compound, space group, system, theory, remark, result, measured
Na5SrNbP4, "Cmc2_1, #36", "temperature: 900, bands: hse06, carriers: holes, doping: 19", "strained cells' levels (r2SCAN, without spin-orbit coupling)", -, valence-band deformation potential 2.1 eV, -
Li2HfTiIr2GeSi, "R3m, #160", temperature: 300, "derived from AMSET without the carriers' screening of phonons (r2SCAN's bands fitted to HSE06's, with spin-orbit coupling), and from the phonons' Boltzmann equation (r2SCAN)", -, peak p-type ZT at 900 K with the lattice thermal conductivity scaled from 300 K 1.04, -
Rb3TbF6, "I4/mmm, #139", -, DD-r2SCANH, 4f levels left out, Eg^dir − Eg (DD-r2SCANH) 0.00 eV, -
GeNb2O6, Cc, -, r2SCANh, -, calculated band gap 2.70 eV, -
LaGdTi2O7, "P2_1, #4", temperature: 300, Boltzmann equation in r2SCAN+U, without scattering by spins, "r2SCAN+U direction-averaged lattice thermal conductivity κL at 300 K 2.95 W/m-K; lowest directional κL at 300 K (r2SCAN+U, phonon BTE) 2.08 W/m-K; κ_lat anisotropy ratio (max/min) at 300 K from BTE calculations using r2SCAN with a Hubbard U correction 1.75", -
Rb2LiYCl6, "Fm-3m, #225", -, DFT-HSE06, -, calculated smallest direct gap 6.35 eV; calculated fundamental gap including spin–orbit effects 6.31 eV, -
Pb2SnGeTe4, Cm, (010) surface, r2SCAN+rVV10, -, surface energy σ 0.45 J m-2, -
NdAl(BO3)2, R-3, -, DFT-HSE06, 4f levels left out, calculated band gap 6.94 eV, -
Ca3GeCl3, "Pm-3m, #221", -, r2SCAN+rVV10, -, atomic volume 27.1 Å³ per atom, -
LiTiWO4, P4122, -, r2SCANh, -, net spin moment 0.00 μB per atom, -
Ni5Ga2Te2, "P-3m1, #164", -, DFT-r2SCAN, -, calculated band gap 0.00 eV, -
Sr4ThRh4Ge4H5F, "I-4m2, #119", -, DFT-r2SCAN, -, atomic volume 17.8 Å³ per atom, -
InSbSe, "Pnma, #62", "temperature: 600, bands: hse06, carriers: electrons, doping: 19", "AMSET without the carriers' screening of phonons (r2SCAN's bands fitted to HSE06's, with spin-orbit coupling)", -, "AMSET thermopower at n = 10¹⁹ cm⁻³ and T = 600 K -293 uV/K; (S²σ)_max along the best-performing axis (n-type, T = 600 K, AMSET) 28.6 μW/(cm K²); best-to-worst-axis S²σ ratio at 600 K from AMSET, at the electron concentration that maximizes the best-axis S²σ 3.3", -
Zr8Re, "R-3, #148", non-spin-polarized, DFT-r2SCAN, -, formation energy from the elements -0.06 eV/atom, -
ZnGa2ON2, P3m1, -, r2SCAN+rVV10, -, formation energy from the elements -1.02 eV/atom, -
KInTe2, "I4/mcm, #140", -, r2SCAN+rVV10, -, atomic volume 33.9 Å³ per atom, "volume = 33.78 Å³/atom (296 K, diffraction)"
Gd2CF2, "P-3m1, #164", -, DFT-r2SCAN, -, formation energy from the elements -2.59 eV/atom, -
KCo2P2, "I4/mmm, #139", "(001)-oriented surface, non-spin-polarized", DFT-r2SCAN, -, surface energy σ 0.44 J m-2, -
Pb2HfTiO6, "P4mm, #99", -, DFT-HSE06, -, calculated band gap 3.50 eV, -
wurtsalt ZnZrN2, P3m1, -, "r2SCAN, quasi-harmonic to first order", -, "r2SCAN-calculated average linear thermal expansivity at T = 300 K 8.1 10⁻⁶/K; mean linear CTE (300–1000 K, r2SCAN) 9.4 10⁻⁶/K; average Grüneisen parameter at 300 K (r2SCAN) 1.74; r2SCAN thermal pressure coefficient at 300 K 4.57 MPa/K", -
BaPdO3, "P6_3/mmc, #194", -, r2SCAN+rVV10, -, mass per unit volume 6.98 g/cm3; energy above the convex hull of competing phases 73 meV/atom; atomisation energy per atom 4.69 eV/atom, -
Ba3V2Se8, "I-43d, #220", -, DFT-r2SCAN, -, net spin moment 0.00 μB per atom, -
Mg2VIr3, "P4/mmm, #123", -, DFT-r2SCAN, -, atomic volume 14.3 Å³ per atom, -
Au3Sn5P6, "I-43m, #217", "temperature: 600, bands: hse06, carriers: holes, doping: 19", perturbation theory (r2SCAN), -, electronic relative permittivity εel provided to AMSET 21.8, -